Simulation summary

cubic MoFe$_2$Al in #225; WC (remark: not the ground state); net magnetic moment μ 0.20 μB/atom
monoclinic Hg$_3$ZnS$_2$Se$_2$ in #8; r2SCAN (remark: doubtful: the gap is so narrow that the bands may be crossed or inverted); theoretical band gap E$_g$ 0.04 eV
tetragonal Y$_2$GeMoS$_8$ in #119, (001)-plane biaxial strain: -3%; PET-OMat-S (machine-learned potential); strain energy per atom 12.65 meV atom⁻¹; mean in-plane stress (negative in compression) -2.888 GPa
trigonal W$_2$Mo$_2$Se$_3$Te$_5$ in #156, +2% uniaxial deformation along [0001]; rev-vdW-DF2; effective mass of electrons 0.46 m₀
Al3PAsSb in P3m1, +2.25% shear strain between [0001] and [11-20]; r2SCAN; strain energy per atom 1.381 meV atom⁻¹; shear component of the stress tensor 0.815 GPa
SiCO4 in P21, +0.8% biaxial strain in the (010) plane; PBE0@PBE; theoretical lowest direct band-gap energy E$_{dir}$ 9.387 eV
MoSe2, sheet, on the lattice of MoS2; PBE; lowest ω$_{opt}$(Γ) (< 0 if imaginary) 162.5 1/cm
AlB2-type hafnium diboride, -0.8% uniaxial deformation along [0001]; optB88-vdW; atomic volume 9.9 Å^3/atom; vs experiment: unstrained HfB2 (P6/mmm): volume 9.90 Å³/atom (diffraction)